According to DFT (r2SCAN), ZrIn2Al (I-4m2) has a cell volume per atom of 20.8 Å3/atom. At the Stillinger-Weber (force field) level, Cd2Zn4S3Se3 (P3m1) (-0.5% biaxial strain in the (10-10) plane) shows a cell volume per atom of 22.7 Å3/atom. According to HSEsol, HfZrGe (P4/nmm) has a cell volume per atom of 19.4 Å3/atom. At the PET-OMat-S (machine-learned potential) level, Na3AuC4N4 (R3c) shows a cell volume per atom of 17.1 Å3/atom. At the PET-OMAD-S (machine-learned potential) level, Ga4AlBN6 (R3) (pressure: 4 GPa) shows a cell volume per atom of 10.0 Å3/atom. At the DFT (PBEsol) level, LiBiTi2O6 (P4mm) shows a cell volume per atom of 12.4 Å3/atom. At the r2SCAN+D3(BJ) level, Al2SiO5 (Cmcm) shows a cell volume per atom of 9.1 Å3/atom. Experiment gives Al2SiO5 (P-1) a volume of 9.13 Å³/atom (diffraction). At the r2SCAN+D3(BJ)-ATM level, Mg3Al2O6 (R3m) shows a cell volume per atom of 10.4 Å3/atom. At the EAM (force field) level, Cu2Al (Fm-3m) shows a cell volume per atom of 15.7 Å3/atom. At the DFT (r2SCAN) level, SnGe2Si2 (R3m) shows a cell volume per atom of 24.0 Å3/atom. According to DFT (PBEsol), MoAu3 (R-3m) has a cell volume per atom of 16.5 Å3/atom. According to DFT (PBEsol), cubic BaFeO3 (pressure: 6 GPa) has a cell volume per atom of 11.3 Å3/atom. As measured, BaFeO3 (R3m) at ambient pressure has a volume of 13.08 Å³/atom (293 K, diffraction). At the optPBE-vdW level, Bi3AsSe3Te3 (R3m) shows a cell volume per atom of 31.6 Å3/atom. At the hybrid DFT (HSE06) level, Sr4NiPtCu2P4 (Imm2) (-2% (001) biaxial strain) shows a cell volume per atom of 20.3 Å3/atom. At the SCAN level, RbBC (P6_3/mmc) shows a cell volume per atom of 12.8 Å3/atom. At the hybrid DFT (HSE06) level, SiGe5P8 (Cc) shows a cell volume per atom of 21.5 Å3/atom. At the rMS-RPBEl level, CoInSn4 (P4/mmm) shows a cell volume per atom of 24.6 Å3/atom. According to DFT (r2SCAN), CaPtAs2O8 (C2/m) has a cell volume per atom of 13.0 Å3/atom. According to hybrid DFT (HSE06), Mg4HgZnTe6 (P3m1) (remark: doubtful: two programs disagree under PBEsol) has a cell volume per atom of 33.3 Å3/atom. According to PET-OMat-S+D3(BJ) (machine-learned potential), Bi3SbSe2Te4 (R3m) has a cell volume per atom of 31.5 Å3/atom. At the PET-OMat-S (machine-learned potential) level, GaAlN2 (Pmn2_1) shows a cell volume per atom of 11.2 Å3/atom. At the hybrid DFT (HSE06) level, Nb4Pt (C2/m) shows a cell volume per atom of 17.0 Å3/atom. At the PET-OMat-S (machine-learned potential) level, MgPd2In3 (P6/mmm) shows a cell volume per atom of 21.8 Å3/atom. At the DFT-LDA level, Sn3N4 (R-3m) shows a cell volume per atom of 12.9 Å3/atom.